ordered Sc0.5Al0.5N (space group No. 123), (001) biaxial strain, ε = +2.4% by DFT-PBEsol -> calculated energy gap 0.60 eV
sodium tantalum selenide (Na3TaSe4) (space group No. 121) by DFT-HSE06 -> calculated energy gap 3.12 eV
magnesium thorium iodide (MgThI6) (space group No. 162) by HSE06+D3(BJ) -> calculated energy gap 3.24 eV
ZrIrCoAl (space group F-43m), +1.2% biaxial strain in the (001) plane by SCAN -> calculated energy gap 0.00 eV
ordered Ba0.75Ca0.25Se (space group No. 221) by DFT-HSE06 -> calculated energy gap 2.89 eV
WNbSiC3 (space group No. 156), (10-10) biaxial strain, ε = +0.8% by DFT-r2SCAN -> calculated energy gap 0.00 eV
sodium lithium beryllium antimonide (NaLiBe2Sb2) (space group No. 164), ε_[11-20] = +1.2%, uniaxial by DD-RSH-CAM -> calculated energy gap 1.32 eV
Zn3HgSeTe2S (space group No. 6) by DFT-r2SCAN -> calculated energy gap 0.61 eV
Gd4O4SeS (space group C2/m) by mBEEF -> calculated energy gap 2.53 eV
V5Ni (space group P2/m), +1.5% biaxial strain in the (001) plane, other dimensions held by DFT-HSE06 -> calculated energy gap 0.00 eV
TiP2O6F2 (space group P-3m1), -0.75% biaxial strain in the (0001) plane by HSE06+D3 -> calculated energy gap 4.18 eV
lead silicide (Pb3Si5) (space group No. 121) by DFT-HSE06 (remark: doubtful) -> calculated energy gap 0.25 eV
MgCN2 (space group R-3m), +1% biaxial strain in the (11-20) plane by DFT-PBEsol -> calculated energy gap 3.54 eV
zirconium hafnium nitride (Zr2HfN) (space group No. 71) by HISS -> calculated energy gap 0.00 eV
iron hafnium silicide (Fe4HfSi3) (space group No. 123), (001) biaxial strain, ε = -1% by SCAN -> calculated energy gap 0.00 eV
ordered Ge0.5Si0.5O2 (space group No. 65) by DFT-r2SCAN -> calculated energy gap 3.97 eV
zinc hafnium nitride (ZnHfN2) (space group No. 156) by GW (G0W0 from r²SCAN) -> calculated energy gap 3.29 eV
GeBi4Te7 (space group P-3m1), -1% biaxial strain in the (0001) plane by DFT (LDA) -> calculated energy gap 0.56 eV; vs expt.: unstrained GeBi4Te7 (layered, alternating Bi2Te3 quintuple and GeBi2Te4 septuple layers, PbBi4Te7 type, P-3m1): band gap 0.17 eV (single crystal, 23 K, ARPES)
zincblende CdS by GW (G0W0 from PBE) -> calculated energy gap 1.93 eV; vs expt.: band gap 2.42 eV (sphalerite, 298 K)
barium gold arsenide (Ba2AuAs) (space group No. 166), fixed Ba2AuP cell by DFT-r2SCAN -> calculated energy gap 0.70 eV
ZnN2F2 (space group C2/m), at 0.5 GPa by HSE06+D3(BJ) -> calculated energy gap 7.34 eV
chalcopyrite InLiS2 by DFT-HSE06 -> calculated energy gap 3.27 eV; vs expt.: InLiS2 (Pna21): band gap 3.54 eV (single crystal)
Ga3AsSb2 (space group Imm2) by LMBJ -> calculated energy gap 0.75 eV
ZnHgSSe (space group No. 156) by DFT-HSE06 -> calculated energy gap 0.79 eV